Computed values

Task: estimate the GGA-PBEsol result for HfN2Nb [#123].
Answer: incompressibility 310 GPa

Q: What does GGA-PBE give for ordered Sn0.25Si0.25Ge0.5 [#115]?
A: The incompressibility is 57 GPa.

Q: What does r2SCAN meta-GGA give for TaP [I41md]?
A: The incompressibility is 215 GPa.
Measurements on it find a bulk modulus of 225 GPa (synchrotron XRD in a diamond anvil cell).

Q: What does GGA-PBEsol give for MgScCH [P4/mmm]?
A: The incompressibility is 121 GPa.